{"formula": "NaSr2O6I", "sg": "Fm-3m", "xc": "MACE-MPA-0 (machine-learned potential)", "formation energy from the elements [eV atom⁻¹]": -1.95}
{"formula": "tungsten molybdenum sulfide (WMoS₄)", "sg": "P-6m2", "case": "(0001) plane strained biaxially by +0.5%", "xc": "r2SCAN+rVV10", "calculated VBM–CBM gap [eV]": 0.88, "lab value": "unstrained WMoS4 (alloy, P63/mmc): band gap = 1.4 eV (photoluminescence at ambient conditions)"}